Ti-site Ni (Ni(Ti)) in LiNbO3-type zinc metatitanate (1 of 8 replaced) was studied in r2SCAN+rVV10, where its substitution energy equals 8.09 eV.
A neutral vacant K site (Va(K)) (14-fold site) in rhombohedral K3Cu3P2 in R-3m, #166 (32-atom simulation cell) was studied in HSE06, where its calculated widest gap near the Fermi level equals 2.046 eV and its calculated gap between filled and empty levels equals 0.000 eV.
rhombohedral Na2ScO6I(11-20) surface in R-3, #148 (11.0 Å thick) was studied in LDA, where its electron affinity equals 5.58 eV.
Within SevenNet-l3i5 (machine-learned potential), orthorhombic Cr2Pd2Ag3Au in Fmmm, #69 (remark: doubtful: it relaxed to a cell whose proportions differ from the given one's by over 8%) is found to have a formation energy of 0.12 eV per atom.
Within r2SCAN0, In-site Fe (Fe(In)) (next to 4 As) in monoclinic In6As5Sb in C2, #5 (1 of 24 replaced) is found to have a net spin moment of the cell of 5 μB and a largest spin moment on one atom of 3.797 μB.
monoclinic Ge2S3Se in Cm, #8 was studied in HISS, where its calculated widest gap near the Fermi level equals 3.131 eV and its calculated gap between filled and empty levels equals 3.131 eV.
A neutral I vacancy in Ac3O4I in P4/mmm (32-atom cell) was studied in r2SCAN+D3(BJ) (remark: doubtful), where its net spin moment of the cell equals 0.111 μB and its largest spin moment on one atom equals 0.003 μB.
orthorhombic Mg5Sb(100) surface in Cmmm, #65 (11.1 Å thick) was studied in HSE06 (remark: doubtful: it includes the strain energy of another functional's geometry), where its surface energy equals 0.61 J/m².
A film with its surfaces parallel to the (100) planes of SrMgAg (thickness: approx. 8 Å, indexing: ordered cell, substitution: Au for outermost Ag) was studied in MGGAC, where its density of states within about 0.2 eV of the Fermi level equals 0.519 states/eV per atom.
Within PBEsol, cubic Mn28Co in I-43m, #217 is found to have a density of states within about 0.4 eV of the Fermi level of 1.292 states/eV per atom, a spin polarisation near the Fermi level of 3.47 % and a largest spin moment on one atom of 1.629 μB.
Within optPBE-vdW, tetragonal Mg5Cu4Zn(101) surface in P4/mmm, #123 (9.2 Å thick) (remark: doubtful: the differences between the cells may be largely numerical noise or rounding) is found to have a work function of 3.97 eV.
Within PBEsol, monoclinic Al4Se3STe2 in Cm, #8 is found to have a volume of 27.1 Å³ per atom.
A neutral vacant As site (Va(As)) (site 1 of 2) in monoclinic Ga5N2As3 in C2, #5 (30-atom cell, chemical potentials of the pure elements) was studied in HSE06 (remark: doubtful: it includes the strain energy of another functional's geometry), where its formation energy equals 3.61 eV.
monoclinic La2Ag2O5 in C2/m, #12 was studied in SevenNet-0 (machine-learned potential), where its volume equals 15.6 Å³ per atom.
monoclinic BaCoTaO5(010) surface in C2/c, #15 (9.5 Å thick) was studied in PBEsol, where its electron affinity equals 4.80 eV.
Within r2SCAN, tetragonal TiAuAl2 in P4/mmm, #123 is found to have a lattice constant a of 4.050 Å, a lattice constant c of 3.828 Å, a density of 7.901 g/cm³, a mean distance to the nearest neighbour of 2.786 Å and a mean distance from Al to its 12 nearest neighbours of 2.812 Å.
Within HSE03, the (101) surface of Zr4CoPt in P4/mcc (4.1 Å film) is found to have a density of states within about 0.2 eV of the Fermi level of 1.012 states/eV per atom.
F-site S (S(F)) in tetragonal BaMgBiF in P4/nmm, #129 (1 of 8 replaced) was studied in r2SCAN+D3(BJ) (remark: doubtful), where its net spin moment of the cell equals 0.993 μB.
Within r2SCAN+SOC, the (11-20) surface of Rb2NaIrCl6 in P-3m1 (14.0 Å film) is found to have a surface energy of 0.18 J/m².
A sheet of Mg2VI6 in P-31m (1 layer) was studied in rVV10, where its cleavage energy equals 0.27 J/m².
Within HISS, an ultrathin sheet of AcFI2 is found to have an electron affinity of 2.95 eV.
monoclinic MgFeF4(001) surface in C2/c, #15 (7.1 Å thick) was studied in r2SCAN, where its mean distance to the nearest neighbour equals 1.949 Å, its distance between the film's outermost nuclei equals 6.955 Å and its shortest distance between two atoms equals 1.904 Å.
Measurements on BaAg2Sn2 (I4/mmm) find a volume of 26.26 Å³/atom (diffraction). BaAg2Sn2 in I4/mmm was studied in r2SCAN, where its volume equals 27.0 Å³ per atom.
A neutral native Sb interstitial (Sb(i)) in orthorhombic Ga6PSb5 in Pmm2, #25 (24-atom cell, chemical potentials of the pure elements) was studied in PBEsol+D3 (remark: doubtful: it includes the strain energy of another functional's geometry), where its formation energy equals 2.85 eV.